According to SG4, Ni2CuSn (No. 225) (ε_biax = -1% in the (111) plane) has a volume per atom of 12.7 A^3/atom. Experimentally, unstrained Ni2CuSn (Fm-3m) has a volume of 13.05 Å³/atom (diffraction).